Calculated properties

According to r²SCAN, La3Y2Mg3 (Immm) has a V/N of 31.8 Å3/atom. According to r²SCAN, Ag3TaSe4 (P-43m) has a V/N of 30.2 Å3/atom. According to r2SCAN+rVV10, Ni5Pt4 (I4/mmm) has a V/N of 12.7 Å3/atom. According to r2SCAN+rVV10, CrVO4-type InPO4 (Cmcm) has a V/N of 12.0 Å3/atom. When InPO4 (Cmcm) is measured, the volume is 11.75 Å³/atom (diffraction). According to r²SCAN, KLa2NbO6 (C2/m) has a V/N of 15.8 Å3/atom. At the HSE06 level, SrTi2Nb2O6 (P4/mmm) shows a V/N of 12.1 Å3/atom. At the r²SCAN level, Cu (Fm-3m) (no spin) shows a V/N of 11.4 Å3/atom. Measurements on Cu (Fm-3m) find a volume of 11.81 Å³/atom (diffraction). At the r²SCAN level, Ta4SiC2 (Cmcm) shows a V/N of 13.4 Å3/atom. According to revTPSS, fluorite-type NiSi2 has a V/N of 12.9 Å3/atom. Experimentally, it has a volume of 13.17 Å³/atom (diffraction). At the HSE06 level, GdFeO3-type ErAlO3 shows a V/N of 10.0 Å3/atom. At the r²SCAN level, V2GaC (P6_3/mmc) shows a V/N of 11.8 Å3/atom. According to r²SCAN, CaNiSi (P2_1/c) has a V/N of 18.5 Å3/atom.